DFT results

Within DFT (r2SCAN), Ba2BiTaO6 [Pmm2] is found to have a V/N of 17.7 Å3/atom.

Within BEEF-vdW, Mo2ReSnS8 [Pm] (remark: doubtful: it includes the strain energy of another functional's geometry) is found to have an energy relative to the Pmm2 ordering with 57% unlike pairs of -6.731 meV per atom.

TaTi3Al8 [Cm] was studied in DFT (PBEsol), where its electronic density of states near the Fermi level (within about 0.4 eV) equals 0.441 states/eV per atom.

gamma′-Ni3Al [Pm-3m] (+1.6% uniaxial strain along [111]) was studied in DFT (PBEsol), where its a equals 3.531 Å, its volumetric mass density equals 7.664 g/cm3, its mean nearest-neighbour distance equals 2.480 Å, its shortest Ni–neighbor distance in the first coordination shell equals 2.480 Å, its maximum distance from Ni to its first-shell neighbors equals 2.512 Å and its strain averaged over the two transverse directions equals -0.318 %. In the lab, unstrained Ni3Al (L1_2 (γ'), Pm-3m) shows a = 3.57 Å (298 K, stoichiometric). In the lab, unstrained Ni3Al (Pm-3m) shows a density of 7.5 g/cm³.

CaV2O6 [P-31m] was studied in DFT (PBEsol), where its formation enthalpy equals -2.60 eV/atom. Measurements on CaV2O6 (C2/m) find a formation enthalpy of -2329 kJ/mol (298 K, Kubaschewski's thermochemical tables).

C4H12Ag2N4O8Pt [P21/c] (at 0.5 GPa) was studied in rVV10, where its V/N equals 10.1 Å3/atom. Experimentally, C4H12Ag2N4O8Pt (P21/c) at ambient pressure has a volume of 10.39 Å³/atom (120 K, diffraction).

AgHgSI [Pmma] (+1.6% biaxial strain in the (001) plane) was studied in WC (remark: doubtful), where its directional harmonic mean hole mass ⟨1/mh*⟩⁻¹ equals 1.256 m₀.

Within DFT (r2SCAN), Mo4GeC2As [P-6m2] (on the lattice of Cr4GeC2As) is found to have a mean nearest-neighbour distance of 2.194 Å and a ⟨dNN⟩ (Mo site, 3-fold coordination) of 2.073 Å.

Li2HgSnS2Te2 [C2] (+1.8% shear strain between [010] and [001]) was studied in DFT (r2SCAN), where its theoretical energy band gap equals 1.44 eV.

Within r2SCAN+D4, SeO2 [Pmc21] (+1.5% biaxial strain in the (100) plane) is found to have a theoretical minimum direct energy gap of 4.495 eV.

Within DFT (r2SCAN), AgIn [Pm-3m] is found to have an electronic density of states near the Fermi level (within about 0.2 eV) of 0.374 states/eV per atom, a Fermi-surface average of vF of 12.47 10⁵ m/s and a relative energy vs. the P4mm polymorph of 32.36 meV per atom.

Ni3AuAl2 [P6/mmm] (on the lattice of Ni3AuIn2) was studied in DFT (r2SCAN), where its mean nearest-neighbour distance equals 2.594 Å and its ⟨dNN⟩ (Al site, 9-fold coordination) equals 2.748 Å.

TaNbGe [P-62m] was studied in DFT (PBEsol), where its formation enthalpy equals -0.33 eV/atom.

Within MACE-MPA-0 (machine-learned potential), TiMoN2 [R-3m] (remark: without LO-TO splitting) is found to have a highest optical phonon frequency at Γ of 454 1/cm.

BeZrIrAl [P42/mmc] was studied in r2SCAN-L (remark: doubtful: it includes the strain energy of another functional's geometry), where its relative energy vs. F-43m ordering equals 128.1 meV per atom.

Within PET-OMat-S (machine-learned potential), Hf2Ir2Co2InSn [P-4m2] is found to have a bulk modulus of 153 GPa.

BaLa2FeS5 [I4/mcm] (spins ferromagnetic) was studied in MS-B86bl, where its maximum atom-resolved spin moment equals 3.299 μ_B.

Ti4Ni4GeSi3 [Pm] (+0.5% uniaxial strain along [100]) was studied in DFT (PBEsol), where its V/N equals 13.0 Å3/atom.

Hf3ZrBi2As2 [P3m1] was studied in optB88-vdW, where its formation enthalpy equals -0.68 eV/atom.

Within DFT-LDA, La3Cu3Sb4 [I-43d] (+0.75% biaxial strain in the (110) plane) is found to have a theoretical minimum direct energy gap of 0.249 eV.

HfTi2S2Se4 [P3m1] was studied in r2SCAN+D3(BJ), where its formation enthalpy equals -1.48 eV/atom.

Within SevenNet-l3i5 (machine-learned potential), AgCo7 [P-6m2] (remark: without LO-TO splitting) is found to have a highest optical phonon frequency at Γ of 259 1/cm.

Within DFT (r2SCAN), CoPtNi2Al4 [I4mm] is found to have a C33 of 201.8 GPa, a C44 of 125.0 GPa, a Poisson's ratio (Hill) of 0.353, a longitudinal acoustic velocity (polycrystalline average) of 5.759 km/s, a S-wave velocity of the polycrystalline material of 2.743 km/s and a Debye temperature from elastic constants of 397.4 K.

Within DFT (r2SCAN), Mg2Hg2S3Se [R3m] is found to have a formation enthalpy of -0.90 eV/atom.

Within DFT (r2SCAN), L12 CrPt3 is found to have a V/N of 14.8 Å3/atom. In experiments on CrPt3 (Pm-3m), the volume is 14.52 Å³/atom (diffraction).

Within PET-OMat-S (machine-learned potential), Fe4Co8Ga3Si [Pm-3m] is found to have a lowest ω_opt(Γ) (< 0 if imaginary) of 124.5 1/cm.

SnPd3Te2Se6 [P1] was studied in PET-OMAD-S (machine-learned potential), where its bulk modulus equals 56 GPa.

Within DFT (PBEsol), EuHgPb [P63mc] is found to have a spin polarization P close to the Fermi level of 84.54 % and a maximum atom-resolved spin moment of 6.877 μ_B.

YRu2BP [Cmcm] was studied in hybrid DFT (HSE06), where its V/N equals 14.7 Å3/atom.

ZnPbTi4N2 [P-6m2] (+0.8% biaxial strain in the (0001) plane) was studied in DFT (PBEsol), where its electronic density of states near the Fermi level (within about 0.2 eV) equals 0.591 states/eV per atom, its strain energy equals 1.351 meV per atom and its average in-plane stress (tensile positive) equals 2.064 GPa.

Within DFT (PBEsol), KIBr2 [P63/mmc] is found to have an electron effective mass of 0.69 m₀.

Within DFT (PBEsol), cubic Na3SbSe4 (at 4.5 GPa) is found to have a lowest ω_opt(Γ) (< 0 if imaginary) of 68.33 1/cm and a birefringence (ne − no) of 0.000.